Computed values

* ZrSiC₂ (P6₃mc, No. 186): SevenNet-0 (machine-learned potential) elastic constant C44 41.33 GPa, Poisson's ratio (Hill average) 0.349, longitudinal speed of sound in a polycrystal 7.725 km/s, transverse speed of sound in a polycrystal 3.723 km/s, elastic Debye temperature 524.7 K
* BaPbGe₂O₆ (P4/mmm, No. 123): MACE-MPA-0 (machine-learned potential) elastic constant C44 129.7 GPa, Poisson's ratio (Hill average) 0.263, longitudinal speed of sound in a polycrystal 5.896 km/s, transverse speed of sound in a polycrystal 3.344 km/s, elastic Debye temperature 479.4 K
* LaAgSeTe (R3m, No. 160): PBE+D3(BJ) (remark: doubtful: the cell's symmetry or starting geometry may have kept it from a lower structure) elastic constant C44 8.71 GPa
* Ca₂AlNbS₆ (R3, No. 146): PET-OMat-S (machine-learned potential) elastic constant C44 16.08 GPa, Poisson's ratio (Hill average) 0.283, longitudinal speed of sound in a polycrystal 5.163 km/s, transverse speed of sound in a polycrystal 2.839 km/s, elastic Debye temperature 327.4 K
* In₂GaAlS₆ (P-6m2, No. 187): SevenNet-0+D3(BJ) (machine-learned potential) elastic constant C44 31.98 GPa, Poisson's ratio (Hill average) 0.390, longitudinal speed of sound in a polycrystal 4.958 km/s, transverse speed of sound in a polycrystal 2.106 km/s, elastic Debye temperature 257.5 K
* face-centered cubic ruthenium: vdW-DF2 elastic constant C44 192.8 GPa, Poisson's ratio (Hill average) 0.248, longitudinal speed of sound in a polycrystal 6.290 km/s, transverse speed of sound in a polycrystal 3.640 km/s, elastic Debye temperature 487.6 K; vs experimental value: Ru (A3, P63/mmc): Debye temperature 580 K; Ru (P63/mmc): Poisson's ratio 0.245 (single crystal, Hill average of measured single-crystal constants), longitudinal speed of sound 6530 m/s; Ru (hcp, P63/mmc): transverse speed of sound 3740 m/s, or 3.74 km/s
* Li₂MgSn (P6₃/mmc, No. 194), on the lattice of Li2MgPb: PET-MAD-S 1.6 (machine-learned potential) elastic constant C44 12.17 GPa, Poisson's ratio (Hill average) 0.200, longitudinal speed of sound in a polycrystal 4.293 km/s, transverse speed of sound in a polycrystal 2.629 km/s, elastic Debye temperature 305.6 K
* Zr2Ga3Al3 (I-4m2): PET-OMAD-S (machine-learned potential) elastic constant C44 71.74 GPa, Poisson's ratio (Hill average) 0.211, longitudinal speed of sound in a polycrystal 5.698 km/s, transverse speed of sound in a polycrystal 3.449 km/s, elastic Debye temperature 443.8 K
* GaAl₂N₂As (P3m1, No. 156): PET-OMat-S (machine-learned potential) elastic constant C44 63.99 GPa, Poisson's ratio (Hill average) 0.274, Vickers hardness (empirical estimate) 9.207 GPa, longitudinal speed of sound in a polycrystal 6.737 km/s, transverse speed of sound in a polycrystal 3.756 km/s, elastic Debye temperature 510.5 K
* Sc4YN5 (R-3m): MACE-MPA-0 (machine-learned potential) elastic constant C44 147.3 GPa, Poisson's ratio (Hill average) 0.175, longitudinal speed of sound in a polycrystal 9.090 km/s, transverse speed of sound in a polycrystal 5.703 km/s, elastic Debye temperature 812.4 K
* InGaNAs (R3m): MACE-MPA-0 (machine-learned potential) elastic constant C44 21.66 GPa
* SnSi5 (P3m1): DFT (PBE) elastic constant C44 44.69 GPa
* RuRhAl2 (P4/mmm): PET-OMat-S (machine-learned potential) elastic constant C44 114.7 GPa, Poisson's ratio (Hill average) 0.261, longitudinal speed of sound in a polycrystal 6.567 km/s, transverse speed of sound in a polycrystal 3.735 km/s, elastic Debye temperature 519.2 K
* HgZn₃Se₄ (P3m1, No. 156): PET-OMat-S+D3(BJ) (machine-learned potential) elastic constant C44 19.65 GPa, Poisson's ratio (Hill average) 0.330, longitudinal speed of sound in a polycrystal 3.766 km/s, transverse speed of sound in a polycrystal 1.897 km/s, elastic Debye temperature 218.7 K
* ScGaN2 (P4/mmm), on the lattice of ScInN2: DFT (PBEsol) elastic constant C44 128.8 GPa
* HfRuSi (F-43m, No. 216): DFT (PBEsol) elastic constant C44 33.31 GPa, Poisson's ratio (Hill average) 0.398, longitudinal speed of sound in a polycrystal 4.743 km/s, transverse speed of sound in a polycrystal 1.949 km/s, elastic Debye temperature 251.8 K
* Ge₃C (P-6m2, No. 187): GFN1-xTB (tight binding) elastic constant C44 23.34 GPa
* ScTi₂FeO₆ (R3, No. 146): MACE-MPA-0 (machine-learned potential) elastic constant C44 38.48 GPa
* TiCo₆Ge₃Si₃ (P6mm, No. 183): PET-OMat-S (machine-learned potential) elastic constant C44 96.43 GPa
* tungsten phosphide (P-6m2, No. 187): PET-OMAD-S (machine-learned potential) elastic constant C44 188.9 GPa, Poisson's ratio (Hill average) 0.283, longitudinal speed of sound in a polycrystal 5.722 km/s, transverse speed of sound in a polycrystal 3.149 km/s, elastic Debye temperature 431.1 K; vs experimental value: WP (Pnma): Debye temperature 472 K (single crystal, calorimetric, low-temperature specific heat)
* ZrFeBC (P4mm, No. 99): MACE-MPA-0 (machine-learned potential) elastic constant C44 14.67 GPa
* TiMoN₂ (P-3m1, No. 164): PET-OMAD-S (machine-learned potential) elastic constant C44 208.6 GPa, Poisson's ratio (Hill average) 0.246, longitudinal speed of sound in a polycrystal 8.640 km/s, transverse speed of sound in a polycrystal 5.017 km/s, elastic Debye temperature 779.4 K
* BiInGa₂O₆ (P-3m1, No. 164): MACE-MPA-0 (machine-learned potential) elastic constant C44 89.65 GPa, Poisson's ratio (Hill average) 0.328, longitudinal speed of sound in a polycrystal 5.687 km/s, transverse speed of sound in a polycrystal 2.880 km/s, elastic Debye temperature 410.1 K
* In2GaAlO6 (R3): MACE-MPA-0+D3(BJ) (machine-learned potential) elastic constant C44 77.72 GPa, Poisson's ratio (Hill average) 0.291, longitudinal speed of sound in a polycrystal 6.637 km/s, transverse speed of sound in a polycrystal 3.603 km/s, elastic Debye temperature 541.8 K